Computed values

1. Rb2NaAgSe2 (P-6m2): DFT-HSE06 computed minimum direct energy gap 1.55 eV
2. Tl4VCl6 (Im-3m): r2SCAN+U+rVV10 computed minimum direct energy gap 1.83 eV
3. CsNa2FeF6 (C2/m): r2SCAN+U computed minimum direct energy gap 2.37 eV
4. Ba2LaTaO6 (R-3): DFT-HSE06 computed minimum direct energy gap 5.30 eV, density 7.12 g/cm³, E_hull (compound itself excluded from the hull) -13 meV atom⁻¹
5. Mg2P2Se6 (R-3): HSE06+D3 computed minimum direct energy gap 3.00 eV, density 4.33 g/cm³, E_hull (compound itself excluded from the hull) -91 meV atom⁻¹
6. Mg2Ni3F12 (R-3): r2SCAN+U computed minimum direct energy gap 1.30 eV
7. Rb2HfS3 (P63/mcm): DFT-HSE06 computed minimum direct energy gap 2.05 eV
8. Hg2MnBr6 (P-31m): r2SCAN+rVV10 computed minimum direct energy gap 1.73 eV
9. BPS4 (I222): DFT-HSE06 computed minimum direct energy gap 3.50 eV; vs experimental value: BPS4 (alloy, Ibam): band gap = 3.3 eV (UV-vis-NIR spectroscopy)
10. Cs2TiSe3 (Cmcm): HSEsol computed minimum direct energy gap 1.73 eV, density 4.50 g/cm³
11. Cu3VTe2Se2 (Cmm2): DFT-HSE06 computed minimum direct energy gap 1.56 eV
12. LiLaSiO4 (Cc): DFT-HSE06 computed minimum direct energy gap 7.09 eV
13. Sr3AlO4F (I4/mcm): DFT-HSE06 computed minimum direct energy gap 6.30 eV
14. rhombohedral CsGeCl3 (R3m): DFT-HSE06 computed minimum direct energy gap 2.43 eV
15. CuF2 (Pmmn): r2SCAN+rVV10 computed minimum direct energy gap 1.71 eV
16. KHCO3 (P21/c): PBE0 computed minimum direct energy gap 7.54 eV, density 2.10 g/cm³, E_hull (compound itself excluded from the hull) -68 meV atom⁻¹; vs experimental value: density = 2.17 g/cm³ (specific gravity)
17. fluorite-type RaF2: DFT-r2SCAN computed minimum direct energy gap 6.77 eV
18. Cs2HgSe2 (Pbam): DFT-HSE06 computed minimum direct energy gap 2.88 eV; vs experimental value: optical gap = 3.0 eV (at an unstated temperature, by diffuse reflectance, on a powder)
19. Y3Ag3Sn2Se8 (R-3m): DFT-HSE06 computed minimum direct energy gap 0.73 eV
20. CsCu3O2 (C2/c): DFT-r2SCAN computed minimum direct energy gap 1.70 eV
21. LiUSe2 (R-3m): DFT-HSE06 computed minimum direct energy gap 0.29 eV, density 6.79 g/cm³
22. NbSCl3 (C2/c): DFT-HSE06 computed minimum direct energy gap 2.06 eV
23. BaMoO3 (C2/c): r2SCAN+U computed minimum direct energy gap 1.04 eV
24. CsClO4 (I41/amd): PBE0 computed minimum direct energy gap 8.39 eV, density 3.30 g/cm³, E_hull (compound itself excluded from the hull) 58 meV atom⁻¹; vs experimental value: CsClO4 (Pnma): density = 3.327 g/cm³ (298 K)
25. LaF3 (P63/m): PBE0 computed minimum direct energy gap 10.56 eV, density 4.89 g/cm³; vs experimental value: LaF3 (P-3c1): optical gap = 10.1 eV (295 K, synchrotron VUV absorption edge), density = 6 g/cm³
26. olivine-type Mg2SiS4: r2SCANh computed minimum direct energy gap 4.09 eV, density 2.44 g/cm³, E_hull (compound itself excluded from the hull) -44 meV atom⁻¹
27. Cs2CrVF6 (I4/mmm): r2SCAN+U computed minimum direct energy gap 1.88 eV
28. RbAg3Se2 (C2/m): DFT-HSE06 computed minimum direct energy gap 0.87 eV
29. Pb4SnTe5 (R-3m): DFT-HSE06 computed minimum direct energy gap 0.93 eV; vs experimental value: Pb0.8Sn0.2Te (alloy, Fm-3m): band gap = 0.21 eV (300 K, p-type, electrolyte contact, near-surface region, capacitance-voltage extrapolation)
30. LiBe(SO4)F (P21/m): DFT-HSE06 computed minimum direct energy gap 8.67 eV, density 2.56 g/cm³
31. Rb6CdO4 (P63mc): DFT-r2SCAN computed minimum direct energy gap 1.91 eV
32. MnGa2S4 (I-4): DFT-r2SCAN computed minimum direct energy gap 2.54 eV; vs experimental value: band gap = 3.47 eV (single crystal, in the basal plane, spectroscopic ellipsometry)